r2SCAN+rVV10 run on NiTiSrAs2 (I-4m2, No. 119) finished: formation energy = -1.02 eV/atom
r2SCAN run on CaIrAu (Imma) finished: calculated band gap = 0.00 eV
MACE-MPA-0 (machine-learned potential) run on Ni5Os (Cmmm, No. 65) finished: shear modulus (Hill average) = 106.6 GPa, Young's modulus (Hill average) = 277.4 GPa, Poisson's ratio (Hill average) = 0.302, longitudinal speed of sound in a polycrystal = 5.693 km/s, transverse speed of sound in a polycrystal = 3.034 km/s, elastic Debye temperature = 446.3 K
PBEsol run on Co4Ru2ScZrC2 (I4/mmm, No. 139) finished: density of states within about 0.4 eV of the Fermi level = 0.535 states/eV per atom, spin polarisation near the Fermi level = -16.38 %, shear modulus (Hill average) = 120.8 GPa, Young's modulus (Hill average) = 312.3 GPa, highest zone-centre vibration of the computed cell = 792.6 cm⁻¹, largest spin moment on one atom = 0.271 μB
HSE06 run on MgSiO3 post-perovskite (Cmcm) finished: lattice constant a = 2.679 Å, lattice constant b = 9.085 Å, lattice constant c = 6.646 Å, density = 4.122 g/cm³, mean distance to the nearest neighbour = 1.839 Å, mean distance from Si to its 6 nearest neighbours = 1.795 Å [measured: MgSiO3 (high clinoenstatite (triclinic)): density 3.075 g/cm³ (298 K)]
HSE06 run on ZnCaBa (P4/mmm, No. 123) finished: density of states within about 0.2 eV of the Fermi level = 0.720 states/eV per atom
HSE06 run on AgPdZr4 (P4/mmm, No. 123) finished: volume = 20.7 Å³/atom
r2SCAN+SOC run on SnIrCa (P4/nmm, No. 129), 6 GPa finished: volume = 21.5 Å³/atom
HISS run on NiGe3Se2Te2 (Cm, No. 8) (remark: doubtful: it relaxed to a cell whose proportions differ from the given one's by over 8%) finished: calculated smallest direct gap = 0.850 eV
PBEsol run on Nb4N5 (I4/m, No. 87), +1.6% (001) biaxial strain, out-of-plane dimension fixed (remark: without LO-TO splitting) finished: highest zone-center phonon = 629 cm-1
PET-OMat-S (machine-learned potential) run on MgNaSb (F-43m, No. 216) (remark: without LO-TO splitting) finished: highest zone-center phonon = 193 cm-1
HSE06 run on BiAuCa2 (Fm-3m, No. 225), biaxially strained by -2.25% in the (001) plane finished: density = 7.594 g/cm³, mean distance to the nearest neighbour = 3.257 Å, shortest distance from Au to its first shell of neighbours = 3.257 Å, longest distance from Au to its first shell of neighbours = 3.257 Å, strain normal to the (001) plane = 0.968 %
PBEsol run on Ga2SeS2 (Imm2, No. 44) (remark: doubtful) finished: mean electronic relative permittivity = 7.032, long-wavelength refractive index (mean over directions) = 2.652
HSE06 run on SnCdAsSb (R3m, No. 160), uniaxial [0001] strain of +1.5% finished: density of states within about 0.2 eV of the Fermi level = 0.017 states/eV per atom, energy relative to the unstrained cell = 1.418 meV/atom, uniaxial stress, positive in tension = 0.944 GPa
PBE0-1/3 run on SnInAgTe3Se (P1, No. 1) finished: volume = 33.5 Å³/atom
r2SCAN run on scheelite-type barium tungsten oxide finished: lowest optical phonon at the zone centre (negative if imaginary) = 62.20 cm⁻¹, mean electronic relative permittivity = 3.267, long-wavelength refractive index (mean over directions) = 1.808, birefringence (extraordinary less ordinary index) = -0.001 [measured: refractive index 1.84]
EAM (force field) run on W3Ta (Immm, No. 71), biaxially strained by +2% in the (001) plane finished: energy relative to the unstrained cell = 18.53 meV/atom, mean in-plane stress, positive in tension = 8.733 GPa
r2SCAN run on TlLaOSe2 (Aem2, No. 39), at the lattice parameters of LaInOSe2 finished: calculated smallest direct gap = 0.726 eV
BEEF-vdW run on Ca3PCl3 (Cmmm, No. 65) finished: formation energy = -2.16 eV/atom
HSE06 run on gamma-H2CdO2, +3% (001) biaxial strain, out-of-plane dimension fixed finished: calculated band gap = 3.35 eV [measured: H2CdO2 (P-3m1): band gap 4.45 eV (nanostructure, 40 nm, optical absorption)]
LAK run on Cs8AsPI2 (C2/m, No. 12) (remark: doubtful: it includes the strain energy of another functional's geometry) finished: formation energy = -0.84 eV/atom
PET-OMat-S (machine-learned potential) run on Ga2Ni2RuCuMo2 (C222, No. 21) finished: bulk modulus = 188 GPa
PBEsol run on GaAlCa2Sb2O10 (C2, No. 5) finished: electron effective mass = 0.38 m_e
SevenNet-0 (machine-learned potential) run on Ti2NiB2 (P4/mbm) finished: formation energy = -0.79 eV/atom
HISS run on SnSi3GeO9 (C2, No. 5) finished: transverse speed of sound in a polycrystal = 3.970 km/s, elastic Debye temperature = 581.1 K
AM05 run on RhZnF6 (R-3, No. 148), biaxially strained by +2.4% in the (0001) plane finished: calculated band gap = 0.00 eV
MEAM (force field) run on MoPt2-type Pt2V (Immm, No. 71) (remark: without LO-TO splitting) finished: highest zone-center phonon = 271 cm-1
PBEsol run on Ba3As2P4N8O6 (P-1, No. 2), uniaxial [001] strain of -1.2% finished: volume = 13.5 Å³/atom
LDA run on TaAl2C3 (P-3m1, No. 164) finished: volume = 10.0 Å³/atom
evGW@r2SCAN run on Zn3Cd2MgTe6 (P3m1, No. 156) finished: calculated smallest direct gap = 2.226 eV
r2SCAN run on Mn2SrAs2 (P-3m1, No. 164), at the lattice parameters of SrMn2P2 (remark: doubtful: it relaxed to a cell whose proportions differ from the given one's by over 8%) finished: lowest optical phonon at the zone centre (negative if imaginary) = 97.83 cm⁻¹
TPSS run on beta-cristobalite silicon(IV) oxide (I-42d, No. 122), +4.5% shear deformation between [110] and [001] finished: energy relative to the unstrained cell = 2.730 meV/atom, shear stress = 1.346 GPa